First-principles data

orthorhombic Al$_{3}$RhRu$_{2}$ [Cmmm]
functional: HSE06
lowest zone-center optical phonon frequency (negative if imaginary): 137.4 1/cm

trigonal cesium bismuth bromide [P-3m1], under biaxial strain of -1.5% in the (0001) plane
functional: GW (G0W0 from r2SCAN)
remark: doubtful: the step to a band edge, which was taken from another method's bands, may not hold here
calculated bandgap energy: 4.21 eV
experiment: unstrained Cs3Bi2Br9 (layered vacancy-ordered perovskite, P-3m1): optical gap 2.46 eV (powder, UV-vis reflectance)

BeCdSi2As4 [I-4]
functional: LDA
remark: without LO-TO splitting
highest-frequency Γ mode without LO–TO splitting: 492 1/cm

monoclinic S$_{2}$SeTeW$_{2}$ [Cm], +1% [001] uniaxial strain, lateral dimensions fixed
functional: r2SCAN+rVV10
remark: without LO-TO splitting
highest-frequency Γ mode without LO–TO splitting: 414 1/cm

cubic BiCuPb [F-43m], at 3 GPa
functional: r²SCAN
remark: without LO-TO splitting
highest-frequency Γ mode without LO–TO splitting: 109 1/cm

tetragonal N$_{2}$ScZr [P4/mmm], uniaxial strain ∥ [110]: -1.5%
functional: HSE06
remark: without LO-TO splitting
highest-frequency Γ mode without LO–TO splitting: 559 1/cm

orthorhombic Cd$_{2}$Hg$_{2}$S$_{3}$Se [Amm2]
functional: PET-MAD-S 1.6 (machine-learned potential)
mean atomic volume: 26.6 Å³/atom

rhombohedral CdMgS$_{2}$ [R3m], under biaxial strain of +0.75% in the (0001) plane
functional: CHGNet 0.3.0 (machine-learned potential)
mean atomic volume: 24.9 Å³/atom